Computed values

We ran HSEsol on monoclinic MgBe₂F₆ (C2/c) and found that its formation energy is -3.48 eV per atom.
We ran DFT (r2SCAN) on a (401)-oriented orthorhombic Y₈RhSe₇ surface (Cmmm) and found that its work function is 2.78 eV.
When rhombohedral LuPa₃N₄ (R-3m) is calculated with DFT (r2SCAN), the net magnetic moment is 0.00 μB per atom.
When Ti3N4H (Cm) is calculated with DFT (r2SCAN), the volume is 9.3 Å³ per atom.
We ran DFT (r2SCAN) on hexagonal actinium fluoride (AcF₃) (P6₃/mmc) and found that its volume is 15.1 Å³ per atom.
When tetragonal zirconium titanate (ZrTiO₄) (I-4m2) is calculated with r2SCAN+rVV10, the density is 4.40 g/cm³, the energy above competing phases is 78 meV/atom and the cohesive energy is 7.23 eV/atom. In experiments on ZrTiO4 (orthorhombic, Pbcn), the density is 5.15 g/cm³ (theoretical density from unit cell).
When trigonal Si₂₅C₂₃ (P3m1) is calculated with DFT (r2SCAN), the shear modulus is 187 GPa and the Young's modulus is 435 GPa.
When hexagonal Hf₂CuAl₃ (P6₃/mmc) is calculated with r2SCAN, from the Fermi surface, the mean plasma frequency is 3.40 eV.
We ran DFT (r2SCAN) on a (001)-oriented orthorhombic Ni₂₃Pt₁₉ surface (Cmmm) (slab: large) and found that its adsorption energy of H2O by r2SCAN is -0.48 eV.
We ran DFT (r2SCAN) on cubic Ca₁₅OsO₁₆ (Im-3m) and found that its formation energy is -2.99 eV per atom.
We ran hybrid DFT (HSE06) on CaSnN2 (R-3m) and found that its calculated band gap is 2.87 eV. In experiments on it, the band gap is 2.3 eV (UV-vis diffuse reflectance).
When tetragonal K₂CdGeO₄ (I-42m) is calculated with hybrid DFT (HSE06), the calculated band gap is 3.44 eV.
When triclinic Bi₃B₄Br₅ (P1) is calculated with r2SCAN+rVV10, the shear modulus is 6 GPa and the Young's modulus is 17 GPa.
When monoclinic NbIn₃₂Sn₁₆Te₁₅ (P2) is calculated with r2SCAN+rVV10, the net magnetic moment is 0.08 μB per atom.
When hexagonal Sr₃Bi₂Al₂O₃ (P-62c) is calculated with r2SCANh, the net magnetic moment is 0.00 μB per atom.
When trigonal ScHf₂Ge₄VSe₁₂ (P312) is calculated with r2SCAN+rVV10 (remark: the magnetic order is undecided), the largest atomic moment is 2.05 μB, the magnetisation is 0.05 T, the size of the spin polarisation at Fermi level is 74 % and the lead of parallel spins over the best other order is 0.0 meV per magnetic atom.
We ran hybrid DFT (HSE06) on MnGaO3 (C2/m) and found that its calculated band gap is 2.83 eV.
We ran DFT (r2SCAN) on tetragonal LaYRu₄Si₄ (P4mm) and found that its volume is 17.1 Å³ per atom.
We ran DFT (r2SCAN) on a (201)-oriented orthorhombic PdSn₂ surface (Cmce) and found that its work function is 4.37 eV.
We ran DFT (r2SCAN) on triclinic BaSi₇N₁₀ (P1) and found that its net magnetic moment is 0.00 μB per atom.
We ran DFT (r2SCAN) on orthorhombic V₃TcMn₂ (Cmmm) and found that its largest atomic moment is 2.73 μB, its magnetisation is 0.05 T and its size of the spin polarisation at Fermi level is 27 %.
When a (120)-oriented tetragonal KSr₄GaAs₂Te₃ surface (P4₂/m) is calculated with r2SCAN+rVV10, the ionization potential is 3.68 eV.
We ran DFT (r2SCAN) on the (0001) surface of HfC3 (P-3) and found that its adsorption energy of whole H2O in r2SCAN is -0.10 eV.
When tetragonal Ag₂AlBO₄ (I-4) is calculated with HSEsol, the volume is 10.6 Å³ per atom.